Computed values

r²SCAN gives AuVOSe (Pmm2, No. 25) a net spin moment of 0.3 μB/atom.
PBE+U predicts that the magnesium lead vanadium oxide MgPb$_{3}$V$_{2}$O$_{9}$ (Cm, No. 8) has a V/N of 16 Å^3/atom.
GGA-PBEsol predicts that the indium selenide InSe (I4/mcm, No. 140) (lattice parameters set to InTe values) has a frequency of the lowest Γ-point optical mode (negative values denote imaginary frequencies) of -38.80 cm^-1.
r²SCAN+rVV10 gives the gallium selenide GaSe (P6$_{3}$/mmc, No. 194) (remark: doubtful: it includes the strain energy of another functional's geometry) an energy relative to the R3m phase of 286.1 meV/atom.
GGA-PBEsol predicts that Ir2NiCuAl4 (Cmmm) (-1.2% uniaxial strain along [010]) has a maximum distance from Al to its first-shell neighbors of 3.061 Å and a mean strain normal to the load axis of 0.443 %.
PBE+D3(BJ) predicts that YOBiS$_{2}$ (P4/nmm, No. 129) (remark: doubtful) has a low-frequency dielectric constant of 67.
r²SCAN gives the rubidium zinc arsenide RbZn$_{4}$As$_{3}$ (P4/mmm, No. 123) (under biaxial strain of +0.75% in the (001) plane) (remark: doubtful: the k-mesh, or the interpolation on it, may be too coarse) a frequency of the lowest Γ-point optical mode (negative values denote imaginary frequencies) of -67.07 cm^-1.
r²SCAN predicts that the hafnium niobium oxide Hf$_{3}$NbO$_{8}$ (P-4m2, No. 115) (under biaxial strain of -2% in the (001) plane) (remark: doubtful: the average over energy may be far from the value at the Fermi level itself, and can even change the other way) has a near-Fermi-level density of states (DOS, window half-width ≈ 0.4 eV) of 0.267 states/eV per atom.
LAK gives TaNbVN3 (P3m1) a near-Fermi-level density of states (DOS, window half-width ≈ 0.4 eV) of 0.093 states/eV per atom.
PET-OMat-S (machine-learned potential) predicts that S (P3$_{2}$21, No. 154) (remark: without LO-TO splitting) has a highest optical phonon frequency at Γ of 487 cm^-1. Measurements on S (orthorhombic (rhombic), Fddd) find a highest zone-centre phonon of 477 cm⁻¹ (100 K, Raman-active Ag internal mode, Raman scattering).
EAM (force field) predicts that Co3Pd5Ni2 (P3m1) (+3% uniaxial strain along [11-20], other dimensions held) has an elastic strain energy of 8.703 meV/atom and a uniaxial stress (tension positive) of 6.746 GPa.
GGA-PBE gives SiO$_{2}$ (P6$_{2}$22, No. 180) (under biaxial strain of +1.6% in the (11-20) plane) (remark: doubtful) a direction-averaged hole mass m$_{h}$ (harmonic mean) of 2.886 m0 and an elastic strain energy of 4.477 meV/atom.
GGA-PBE gives PtCoO$_{2}$ delafossite (remark: doubtful) a near-Fermi-level density of states (DOS, window half-width ≈ 0.2 eV) of 0.194 states/eV per atom.
r²SCAN+rVV10 predicts that Mo$_{4}$S$_{3}$Te$_{5}$ (Cm, No. 8) (ε_[100] = -1.5%, uniaxial) has an a-axis length of 27.54 Å, a lattice parameter b of 3.399 Å, a length of lattice vector c of 5.877 Å, a crystal density of 6.894 g/cc, an average nearest-neighbour interatomic distance of 2.590 Å and a minimum first-shell distance around Mo of 2.422 Å.
MACE-MPA-0 (machine-learned potential) gives the cobalt titanium ruthenium silicide Co$_{2}$TiRuSi$_{8}$ (Pmm2, No. 25) an E$_{form}$ of -0.4 eV per atom.
GGA-PBEsol gives Hf$_{3}$Si$_{3}$N$_{8}$ (R3, No. 146) a C$_{13}$ of 85.79 GPa, a C$_{33}$ of 373.1 GPa, a C$_{44}$ of 72.79 GPa, a ν$_{VRH}$ of 0.295, a polycrystalline longitudinal sound velocity of 5.886 km s⁻¹ and a transverse sound velocity v$_{t}$ of the polycrystalline aggregate of 3.175 km s⁻¹.
LDA predicts that GeCo (Pm-3m, No. 221) (↑↓↑↓ spin stacking of (001) planes) has a net spin moment of 0.0 μB/atom.
GGA-PBE gives the indium aluminum phosphide InAl$_{5}$P$_{6}$ (Cm, No. 8) an E$_{form}$ of -0.6 eV per atom.
AM05 gives the aluminum scandium oxide AlSc$_{3}$O$_{6}$ (R3, No. 146) (under uniaxial strain of +3% in the [0001] direction, other dimensions fixed) (remark: doubtful) an electron effective mass of 2.38 m0.
GGA-PBE gives the beryllium selenide BeSe (P4$_{2}$/mnm, No. 136) a low-frequency dielectric constant of 8.
GGA-PBE gives ZrTiSe4 (I-4m2) (+3% uniaxial strain along [100], other dimensions held) a computed bandgap of 0.0 eV.
GGA-PBE predicts that 2H-SiC has an electron effective mass of 0.36 m0. Experiment gives SiC (alpha, wurtzite, P63mc) an electron mass of 0.6 m_e (300 K).
LDA gives NiPt (R-3m) a near-Fermi-level density of states (DOS, window half-width ≈ 0.2 eV) of 1.605 states/eV per atom, an average Fermi velocity of 3.209 10⁵ m/s, a spin polarization near the Fermi level of -52.59 % and a highest spin moment of any atom of 0.676 μB. Measurements on Ni0.5Pt0.5 (alloy, Fm-3m) find an ordered moment of 0.28 μB (for Ni, magnetic diffuse neutron scattering).
PET-OMat-S (machine-learned potential) predicts that the silver sodium chloride AgNaCl$_{2}$ (R-3m, No. 166) has a G$_{VRH}$ of 8.45 GPa, an isotropic Young's modulus in the Voigt–Reuss–Hill (VRH) scheme of 23.28 GPa, a C$_{11}$ of 46.57 GPa, a C$_{12}$ of 26.76 GPa, a C$_{13}$ of 24.51 GPa and a C$_{33}$ of 42.63 GPa.
GGA-PBE predicts that Sr$_{2}$SbVO$_{6}$ (Pm, No. 6) (ε_[100] = +2%, uniaxial) (remark: doubtful: the k-mesh, or the interpolation on it, may be too coarse) has a net spin moment of 0.1 μB/atom.
PBE+U gives LTO La$_{2}$NiO$_{4}$ an a-axis length of 5.508 Å, a lattice parameter b of 12.44 Å and a length of lattice vector c of 5.679 Å. Experimentally, it has a = 5.45, b = 12.512, c = 5.527 Å (diffraction, on the paper's own axes).
GGA-PBE gives the scandium aluminum nitride ScAlN$_{2}$ (Pna2$_{1}$, No. 33) a V/N of 12 Å^3/atom.
LDA predicts that Co3Ir (P-6m2) has a net spin moment of 1.1 μB/atom.
GGA-PBE gives the molybdenum nickel silicide Mo$_{3}$Ni$_{2}$Si$_{10}$ (I4/mmm, No. 139) an E$_{form}$ of -0.2 eV per atom.
r²SCAN gives intermetallic NiCu$_{2}$Zn (P4/mmm, No. 123) (ε_[001] = +3%, uniaxial) a V/N of 12 Å^3/atom. Experiment gives unstrained NiCu2Zn (P4/mmm) a volume of 12.01 Å³/atom (diffraction).
GGA-PBE predicts that Ti$_{3}$Co$_{3}$GeSi$_{2}$ (P-62m, No. 189) has a V/N of 13 Å^3/atom.
PET-MAD-S 1.6 (machine-learned potential) predicts that the rubidium scandium fluoride RbScF$_{4}$ (P4/mbm, No. 127) has a V/N of 17 Å^3/atom.